Calculated properties

Q: What does B1WC give for Sr₂CN₂H₂ in P3̄m1, no. 164?
A: The computed band-gap energy is 4.0 eV.

Task: estimate the SOGGA result for Ga₆InAs₆Sb in R3m, no. 160 (8 GPa).
Answer: mean atomic volume 22 A^3/atom

Task: estimate the GFN1-xTB (tight binding) result for Ge₃Si₂C in P3m1, no. 156 ((101̄0) in-plane biaxial strain of -1%).
Answer: density of states within about 0.4 eV of the Fermi energy 0.201 states/eV per atom, ΔE vs. the undeformed cell 1.587 meV atom⁻¹ and direction-averaged in-plane stress σip (positive for tension) -1.211 GPa

Q: What does BEEF-vdW give for ordered Pd₅Al₀.₅Ga₀.₅As in I4/mmm, no. 139?
A: The formation enthalpy is -0.5 eV per atom.

Q: What does optB86b-vdW give for Ta₂PdTe₅Se in Cm, no. 8 (remark: doubtful: it includes the strain energy of another functional's geometry)?
A: The formation enthalpy is -0.4 eV per atom.

Q: What does LDA give for Al₅PtNiCo₂Ru in Amm2, no. 38?
A: The density of states within about 0.2 eV of the Fermi energy is 0.450 states/eV per atom.

In experiments on unstrained SnTe (Fm-3m), the volume is 31.45 Å³/atom (diffraction).
Q: What does LDA give for rock-salt SnTe in Fm-3m (+1.5% uniaxial strain along [111])?
A: The mean atomic volume is 31 A^3/atom.

Q: What does HSE give for CrTa₂TiN₄ in R3m, no. 160 (remark: doubtful)?
A: The formation enthalpy is -1.1 eV per atom.

Task: estimate the GGA-PBEsol result for CuPS3 in P-1.
Answer: mean atomic volume 21 A^3/atom

Q: What does PET-OMat-S (machine-learned potential) give for ordered Si₀.₅Ge₀.₅ in P4̄m2, no. 115?
A: The mean atomic volume is 22 A^3/atom.

Task: estimate the PET-MAD-S 1.6 (machine-learned potential) result for NbSrF₆ in Fm3̄m, no. 225.
Answer: formation enthalpy -3.6 eV per atom

Task: estimate the LDA result for Cu₂GeTe₃ in Imm2, no. 44.
Answer: density of states within about 0.2 eV of the Fermi energy 0.179 states/eV per atom

Task: estimate the HSE result for MnC₁₈N₅H₁₆O₄ in P1̄, no. 2 (ε_[001] = +4.5%, uniaxial) (remark: doubtful).
Answer: conduction-band effective mass 2.66 m0

Task: estimate the r²SCAN result for Sn₂Mg₃S₂Te₃ in R3m, no. 160.
Answer: length of lattice vector a 4.125 Å, c 51.68 Å, ρ 4.954 g/cc and nearest-neighbor distance averaged over all atoms 2.861 Å

Q: What does SevenNet-0 (machine-learned potential) give for NbRu2CoAl2 in Pmma?
A: The mean atomic volume is 14 A^3/atom.

Q: What does HSE give for MoSnS₄ in Cm, no. 8 (remark: doubtful: it includes the strain energy of another functional's geometry)?
A: The formation enthalpy is -0.4 eV per atom.